DFT results

Cd₂STe (Pmn2₁), under an applied pressure of 2 GPa by Stillinger-Weber (force field) -> min. optical phonon freq. at Γ (imag. as negative) 58.89 cm⁻¹
Ga₂MgN₄Sn (I4̄2m) by DFT (PBEsol) (remark: doubtful) -> total (electronic + ionic) dielectric constant 11
Mo₂Nb (Cmmm) by HSE06 hybrid DFT (remark: doubtful: it includes the strain energy of another functional's geometry) -> enthalpy of formation -0.1 eV per atom
Pt₄Ta (I4/m) by HSEsol+SOC -> mean density of states in a window of roughly ±0.4 eV centred on E_F 0.658 states/eV per atom
Ba2MgS2BrCl (I4mm) by DFT (PBEsol) -> enthalpy of formation -2.1 eV per atom
AsCdPd₅ (P4/mmm) by DFT (PBEsol) -> electron-phonon resistivity at 300 K 9 uOhm cm
InP (P6₃/mmc), under an applied pressure of 2 GPa by DFT (PBEsol) -> cell volume per atom 20 Å^3/atom; vs lab value: InP (F-43m) at ambient pressure: volume 25.41 Å³/atom (diffraction)
rhombohedral Al₄C₃, biaxially strained by +1% in the (101̄0) plane by PET-OMAD-S (machine-learned potential) -> cell volume per atom 12 Å^3/atom; vs lab value: unstrained Al4C3 (R-3m): volume 11.42 Å³/atom (diffraction)
InNZr₂ (R3̄m) by DFT (PBEsol) -> enthalpy of formation -1.2 eV per atom
AgBSe₂ (I4̄2d) by MS-PBEl -> enthalpy of formation 0.0 eV per atom
FeHfIrZn (F4̄3m) by r2SCAN meta-GGA (remark: doubtful: the run may have ended in a false, metastable or unconverged electronic or spin state) -> enthalpy of formation -0.3 eV per atom
Au₂IrRu (I4̄m2) by SevenNet-0 (machine-learned potential) -> min. optical phonon freq. at Γ (imag. as negative) -80.68 cm⁻¹
BeCd₄Te₆Zn (Cm) by DFT (PBEsol) -> K_0 45 GPa
MoW2Co (Ama2) by PBEsol+DMFT -> maximum long-time d-shell magnetic moment in the paramagnetic phase 0.477 μB, maximum instantaneous local moment of a d shell 1.745 μB, mass enhancement m*/m 1.357
AsBiPSbTi₄ (P2/m) by MACE-MPA-0 (machine-learned potential) (remark: without LO-TO splitting) -> ω_max(Γ) 393 cm⁻¹
FeO₃Ru (Amm2) by DFT (PBEsol) (remark: not the ground state) -> K_0 138 GPa